Simulation summary

Within DFT-r2SCAN, a MgTiGa2(111) slab in P4/mmm, tetragonal is found to have an adsorption energy of OH by r2SCAN of -1.647 eV.

a Hf2Se3(010) slab in Cc, monoclinic was studied in r2SCAN+rVV10, where its surface energy equals 0.87 J/m2.

Within DFT-r2SCAN, the (110) surface of Y6InSi2 in Immm is found to have a surface energy of 1.15 J/m2.

a σ-Ta2Ir(100) slab was studied in the study of adsorption in HSE06 (starting from r2SCAN's structures), where its adsorption energy of O by HSE06 equals -2.492 eV.

Within DFT-r2SCAN, AgZn2GaS4 in I-4, tetragonal is found to have a magnetic moment of 0.00 μB/atom.

Within DFT-r2SCAN, K6PdSn2 in R-3m is found to have a magnetic moment of 0.00 μB/atom.

Within DFT-HSE06, ScIn(PO4)2 in I-4m2, tetragonal is found to have a theoretical band gap of 5.96 eV.

Within r2SCAN+rVV10, a Mn5Si3-type Y5Si3(0001) slab is found to have a work function of 2.44 eV. Experimentally, Y5Si3 (P63/mcm) has a work function of 3.5 eV.

Within DFT-r2SCAN, a CaIrSi2(131) slab in Cmcm, orthorhombic is found to have a surface energy of 1.25 J/m2.

Within RPBE, the (130) surface of Hf3GeN in Cmcm is found to have an adsorption energy of H by RPBE of -1.15 eV.

Hf2Pt9Cd in P4/mmm was studied in DFT-r2SCAN, where its bulk modulus equals 232 GPa.

Within DFT-r2SCAN, Hf2Ta3B6 in Cmmm, orthorhombic is found to have a shear modulus of 211 GPa and a Young's modulus of 499 GPa.

Cd2SeS in P3m1 was studied in HSE06+D3, where its theoretical band gap equals 1.78 eV.

The (21-30) surface of NiAs-type PtBi in P63/mmc was studied in DFT-r2SCAN, where its work function equals 4.31 eV.

Within DFT-HSE06, CaCd3O4 in Cmmm, orthorhombic is found to have a theoretical band gap of 1.63 eV.

rock-salt manganese mononitride in Fm-3m, cubic was studied in DFT-r2SCAN, where its formation energy equals -0.59 eV/atom.

Within DFT-r2SCAN, Fe5CoGa6 in P2/m, monoclinic is found to have a bulk modulus of 143 GPa.

DyRhCu in Imma was studied in DFT-r2SCAN, where its mean energy of a set of vacancies equals 1.26 eV.

Within r2SCAN+rVV10, a cubic indium(III) phosphide(110) slab in F-43m, cubic is found to have a semilocal ionisation energy of 5.36 eV and a semilocal electron affinity of 4.14 eV. In experiments on the (110) surface of InP (F-43m), the ionisation energy is 5.85 eV ((110) face, photoemission) and the electron affinity is 4.4 eV ((110) face, derived from the photoelectric threshold).

Within DFT-PBEsol, BiCd24Be7Se32 in P-43m is found to have a magnetic moment of 0.00 μB/atom.

USb2O6 in C2/m was studied in r2SCAN+U+rVV10, where its bulk modulus equals 49 GPa.

Copper dissolved at low concentration in rock-salt zirconium monocarbide was studied in DFT-r2SCAN, where its change of volume by one atom of Cu equals 9.8 Å³.

GaAlTe3 in Cc, monoclinic was studied in r2SCAN+rVV10, where its shear modulus equals 20 GPa and its Young's modulus equals 49 GPa.

Within DFT-r2SCAN, Sc2GaAs in Cmcm, orthorhombic is found to have a magnetic moment of 0.00 μB/atom.

Within DFT-r2SCAN, Zn7CoTa16N32 in P1, triclinic is found to have a formation energy of -0.98 eV/atom.

Fe2O(BO3) warwickite in P21/c, monoclinic was studied in r2SCAN+U, where its magnetic moment equals 0.00 μB/atom.

Y2PS in R-3m, rhombohedral was studied in DFT-r2SCAN, where its magnetic moment equals 0.00 μB/atom.

Li2BaTe2 in Pnma, orthorhombic was studied in DFT-r2SCAN, where its bulk modulus equals 29 GPa.

ordered CdSe0.75S0.25 in Pmn21, orthorhombic was studied in DFT-r2SCAN, where its volume equals 27.9 Å³/atom.

Within DFT-r2SCAN, a Ra5ScO6(11-1) slab in C2/m, monoclinic (remark: on (11−1), next to O and Ra, at a higher saddle than the lowest, with the bond at 0.94 Å) is found to have a transition-state energy for splitting H2 in r2SCAN of 0.25 eV.

Within r2SCAN+rVV10, a neutral vacancy on the Cu sublattice in CuIn2PS2 in I-4m2, tetragonal (Cu-rich chemical potentials) is found to have a formation energy of 0.62 eV.

Ba24Ge7ReO40 in I-4m2 was studied in r2SCANh, where its theoretical band gap equals 2.20 eV.